DFT results

[DFT (LDA)] TaMoS2Se2 [R3m]: N(E) within ~0.2 eV of E_F = 0.442 states/eV per atom
[DFT (r2SCAN)] In₃Ag₄Y₂ [P3̄m1]: crystal density = 8.142 g/cm³, average nearest-neighbour interatomic distance = 2.952 Å, cell length a = 4.929 Å, lattice constant c = 9.245 Å, average distance from the Ag site to its first coordination shell = 3.101 Å
[DFT (LDA)] carbon dioxide [R3̄c], pressurized to 1 GPa: mean atomic volume = 11 A^3/atom; vs lab value: CO2 (Pa-3) at ambient pressure: volume 14.82 Å³/atom (150 K, diffraction)
[DFT (LDA)] diiron silicide [P3̄m1]: N(E) within ~0.2 eV of E_F = 0.641 states/eV per atom, electron spin polarization in an energy window around E_F = 38.71 %, largest atomic spin magnetic moment = 2.378 μB, MAE per atom (> 0 for easy axis) = -0.048 meV atom⁻¹, MAE per unit volume (positive for easy-axis anisotropy) = -0.754 MJ/m³, orbital magnetic moment of the most magnetic element = 0.012 μB
[DFT (r2SCAN)] Ag5Cu [P4/mmm]: C33 = 120.6 GPa, C44 = 42.06 GPa, Poisson's ratio from the Hill-averaged bulk and shear moduli = 0.391, longitudinal sound velocity v_l (polycrystalline) = 3.762 km s⁻¹, v_t (polycrystal) = 1.594 km s⁻¹, θ_D^el = 211.4 K
[HSE12] PtHf₂Se₃Te₃ [Cm]: calculated E_gap = 0.9 eV
[r²SCAN+SOC] W₃VTi₂ [P4/mmm]: calculated E_gap = 0.0 eV
[hybrid DFT (HSE06)] InAl4NAs4 [R3m], on the lattice of InAl4NP4: calculated E_gap = 0.0 eV
[AM05] bcc vanadium metal, under biaxial strain of -2% in the (111) plane: N(E) within ~0.2 eV of E_F = 1.738 states/eV per atom, average v_F = 3.996 10⁵ m/s, ΔE vs. the undeformed cell = 3.824 meV atom⁻¹, average in-plane stress (σ_xx + σ_yy)/2 (tensile > 0) = -3.117 GPa
[rVV10] laitakarite (Bi4Se3) [R-3m], -2.4% uniaxial strain along [0001]: mean atomic volume = 32 A^3/atom; vs lab value: unstrained Bi4Se3 (R-3m): volume 30.08 Å³/atom (diffraction)
[vdW-DF3-opt1] CuRhSc₂ [Fm3̄m]: mean atomic volume = 16 A^3/atom
[hybrid DFT (HSE06)] Ga2S3 [I41md], -1% uniaxial strain along [001]: calculated E_gap = 3.8 eV; vs lab value: unstrained Ga2S3 (Cc): band gap 2.8 eV
[PBE0] InGaAlAs3 [P3m1]: calculated E_gap = 1.5 eV
[DFT-PBEsol] Zn₂AgCu₃Si₂Te₈ [C2]: mean atomic volume = 27 A^3/atom
[DD-r²SCANH] Kr [R-3m]: calculated E_gap = 12.1 eV; vs lab value: Kr (solid, Fm-3m): band gap 11.7 eV
[DFT (r2SCAN)] orthorhombic tricopper germanide, +1% uniaxial strain parallel to [100]: N(E) within ~0.2 eV of E_F = 0.261 states/eV per atom, ΔE vs. the undeformed cell = 0.526 meV atom⁻¹, applied uniaxial stress (σ > 0 for tension) = 1.508 GPa
[MS0] Al₂Ir₂FeMnTi₂ [P4̄m2]: N(E) within ~0.2 eV of E_F = 0.431 states/eV per atom, electron spin polarization in an energy window around E_F = -87.06 %, largest atomic spin magnetic moment = 1.001 μB
[MACE-MPA-0 (machine-learned potential)] RuBe₄Ge [F4̄3m] (remark: without LO-TO splitting): highest Γ-point phonon frequency = 674 cm⁻¹
[DFT-PBEsol] VLiKF₆ [P312]: ΔH_f = -2.8 eV atom⁻¹
[DFT (r2SCAN)] V₂TaHfGe₂ [P4mm]: mean atomic volume = 16 A^3/atom
[DFT (LDA)] Sc₂Si₄O₁₁ [P1̄], pressurized to 1.5 GPa: calculated minimum vertical band gap = 4.055 eV
[MACE-MPA-0 (machine-learned potential)] Cd₇Se₅Te₂ [R3m]: mean atomic volume = 32 A^3/atom
[N12] CoMo [R3̄m] (remark: not the ground state): N(E) within ~0.2 eV of E_F = 1.243 states/eV per atom, average v_F = 4.210 10⁵ m/s, electron spin polarization in an energy window around E_F = -3.61 %, largest atomic spin magnetic moment = 0.312 μB
[r²SCAN+SOC] Pd₃Mn₂Ge [P3̄m1], pressurized to 6 GPa: net magnetic moment μ = 1.5 μB/atom